## hexagonal LaPd5 in P6/mmm
DFT (PBEsol) results
density of states N(E) averaged over approximately E_F ± 0.2 eV: 0.841 states/eV per atom

## tetragonal Fe4CoPtNi2 in P4/mmm
WC results
density of states N(E) averaged over approximately E_F ± 0.2 eV: 0.941 states/eV per atom
spin polarisation in the vicinity of the Fermi level: -18.58 %
maximum site-projected spin moment: 2.593 Bohr magnetons

## orthorhombic PtPdSi2 in Pmc2_1, +0.75% uniaxial strain along [010]
DFT (PBE) results
density of states N(E) averaged over approximately E_F ± 0.2 eV: 0.253 states/eV per atom
total energy per atom referenced to zero strain: 0.388 meV per atom
uniaxial stress (tension positive): 1.220 GPa

## orthorhombic HfWCN in Pmn2_1
revPBE results
density of states N(E) averaged over approximately E_F ± 0.2 eV: 0.649 states/eV per atom

## tetragonal SrCaVO4 in I4mm
DFT (PBEsol) results
density of states N(E) averaged over approximately E_F ± 0.2 eV: 0.312 states/eV per atom
spin polarisation in the vicinity of the Fermi level: 81.80 %
maximum site-projected spin moment: 0.742 Bohr magnetons

## tetragonal MoPtSi in I4mm
DFT (PBEsol) results
density of states N(E) averaged over approximately E_F ± 0.2 eV: 0.879 states/eV per atom
⟨v_F⟩: 3.865 10⁵ m/s

## Ti3Ni3Ga2B in Amm2, +2% biaxial strain in the (001) plane, other dimensions held
DFT (PBEsol) results
density of states N(E) averaged over approximately E_F ± 0.2 eV: 0.797 states/eV per atom
total energy per atom referenced to zero strain: 9.105 meV per atom
average in-plane normal stress (+ tensile, − compressive): 5.576 GPa

## B2 ZrRu in Pm-3m, at 6 GPa
DFT (PBEsol) results
density of states N(E) averaged over approximately E_F ± 0.2 eV: 0.295 states/eV per atom
⟨v_F⟩: 6.634 10⁵ m/s
orientationally averaged unscreened plasma frequency: 5.161 eV
ρ_0λ averaged over transport directions: 14.88 10⁻¹⁶ Ω m²

## hexagonal CrCuAs in P-62m
DFT (PBE) results
remark: not the ground state
density of states N(E) averaged over approximately E_F ± 0.2 eV: 0.458 states/eV per atom
spin polarisation in the vicinity of the Fermi level: 40.31 %
maximum site-projected spin moment: 3.461 Bohr magnetons

## Ag2CuAl2 in Immm, +1% biaxial strain in the (001) plane
DFT-LDA results
density of states N(E) averaged over approximately E_F ± 0.2 eV: 0.294 states/eV per atom

## tetragonal BaCuGaP2 in I-4m2, +1% uniaxial strain along [100]
DFT (PBEsol) results
remark: doubtful
density of states N(E) averaged over approximately E_F ± 0.2 eV: 0.118 states/eV per atom
uniaxial stress (tension positive): 1.146 GPa

## FeO in Fm-3m, +1% biaxial strain in the (001) plane
PW91 results
density of states N(E) averaged over approximately E_F ± 0.2 eV: 0.687 states/eV per atom
⟨v_F⟩: 2.974 10⁵ m/s
spin polarisation in the vicinity of the Fermi level: -99.06 %
maximum site-projected spin moment: 3.543 Bohr magnetons
total energy per atom referenced to zero strain: 1.560 meV per atom
average in-plane normal stress (+ tensile, − compressive): 2.368 GPa
measured: FeO (Fm-3m): ordered moment 4.03 μB (for Fe, for the composition Fe₀.₉₉O, at 8 K, by neutron diffraction, on a powder)